Calculated properties

MgVN2 (space group R-3m), spins alternating (10-11) planes by GGA-PBEsol → volume 9.0 Å³/atom
CaPbSn2O6 (space group P4/mmm) by GGA-PBEsol → volume 13.3 Å³/atom
rhombohedral MoH3F3 (space group R3m, rhombohedral), under 4 GPa by rev-vdW-DF2 → volume 8.0 Å³/atom
trigonal Ga8P4As3Sb (space group P3m1, trigonal) by GGA-PBEsol → volume 22.0 Å³/atom
monoclinic Co4Cu5Ni (space group P2/m, monoclinic), ε_[100] = +0.8%, uniaxial by EAM (force field) → volume 11.4 Å³/atom
tetragonal Ir4Mg3Si (space group I4/mmm, tetragonal) by r²SCAN → volume 14.0 Å³/atom
D019 WCo3, (10-10) biaxial strain, ε = -0.8% by r²SCAN (remark: doubtful) → volume 11.2 Å³/atom; vs experimental value: unstrained WCo3 (P63/mmc): volume 11.69 Å³/atom (diffraction)
tetragonal Ti2NiSi2 (space group P4/mbm, tetragonal) by optB88-vdW → volume 14.0 Å³/atom
trigonal Pt2In3 (space group P-3m1, trigonal), ε_[0001] = -1.5%, uniaxial by r²SCAN → volume 20.1 Å³/atom
orthorhombic fluorotribromomethane (space group Pnma, orthorhombic) by PET-MAD-S 1.6+D3(BJ) (machine-learned potential) → volume 25.6 Å³/atom
tetragonal In2GaBSb4 (space group I-42m, tetragonal) by r²SCAN+SOC → volume 28.7 Å³/atom
tetragonal Lu3Ru2Al (space group P4/mmm, tetragonal), (001) biaxial strain, ε = -2.4% by r²SCAN → volume 19.1 Å³/atom